Calculated properties

- ZrCu2Zn in Fm-3m: PET-OMAD-S (machine-learned potential) cell volume per atom 14.3 A^3/atom; vs measured: volume = 14.75 Å³/atom (diffraction)
- cubic Ag in Fm-3m: DFT (PBE) cell volume per atom 17.7 A^3/atom; vs measured: volume = 17.05 Å³/atom (293 K, diffraction)
- hexagonal ordered Si0.5Ge0.5 in P-6m2, -3.6% (10-10) biaxial strain: GFN1-xTB (tight binding) cell volume per atom 22.2 A^3/atom
- WMoCSi in P3m1: MACE-MPA-0 (machine-learned potential) cell volume per atom 12.5 A^3/atom
- NaNO2 in Imm2, -1% biaxial strain in the (010) plane: DFT (PBEsol) cell volume per atom 13.1 A^3/atom; vs measured: unstrained NaNO2 (Imm2): volume = 13.92 Å³/atom (diffraction)
- WSiAs in P4/nmm: DFT (PBE) cell volume per atom 15.7 A^3/atom
- L21 AlRu2Ti: DFT (PBEsol) cell volume per atom 13.7 A^3/atom
- antifluorite Rb2Se, -0.75% (001) biaxial strain: DFT (PBEsol) cell volume per atom 41.3 A^3/atom; vs measured: unstrained Rb2Se (Fm-3m): volume = 42.97 Å³/atom (diffraction)